Computed values

formula, symmetry, case, experiment, theory, result
V2CoNiGe2, P-4m2, -, -, GGA-PBE, lattice constant a 3.919 Å; lattice constant c 5.558 Å; density 7.095 g/cm³; mean distance to the nearest neighbour 2.378 Å; mean distance from Ge to its 4 nearest neighbours 2.402 Å
MgVPBr, P4/mmm, -, -, GGA-PBE, lattice constant a 3.812 Å; lattice constant c 5.264 Å
calcite CaCO3, -, "substitutional Cu impurity at the Ca site (Cu_{Ca}), Cu doping level: 16.7%", -, GGA-PBEsol, lattice constant a 4.927 Å; lattice constant c 16.60 Å; mean distance from the doped site to its 6 nearest neighbours 2.145 Å; change in volume per atom -4.899 %
hexagonal CuSrSb, No. 194, "substitutional Ge impurity at the Sb site (Ge_{Sb}), substituted fraction x = 1/8", -, r²SCAN, lattice constant a 4.468 Å; lattice constant c 8.972 Å; mean distance from the doped site to its 3 nearest neighbours 2.438 Å; change in volume per atom -1.145 %
monoclinic ordered Si0.375Ge0.625, No. 8, "substitutional Sb impurity at the Si site (Sb_{Si}) (next to 1 Ge and 3 Si), Sb doping level: 8.33%", -, GGA-PBEsol, lattice constant a 14.68 Å; lattice constant b 4.004 Å; lattice constant c 6.842 Å; mean distance from the doped site to its 4 nearest neighbours 2.605 Å; change in volume per atom 2.173 %
rhombohedral CaGeSi, No. 160, -, -, GGA-PBE, lattice constant a 3.923 Å; lattice constant c 15.83 Å; density 3.325 g/cm³; mean distance to the nearest neighbour 2.694 Å; shortest distance between two atoms 2.496 Å
2H-TaS2, -, -, "a = 3.315, c = 12.06 Å (powder XRD)", PBE+D3(BJ), lattice constant a 3.300 Å; lattice constant c 11.73 Å
orthorhombic NbFeO4, No. 65, -, -, GGA-PBE, lattice constant a 6.576 Å; lattice constant b 6.755 Å; lattice constant c 3.061 Å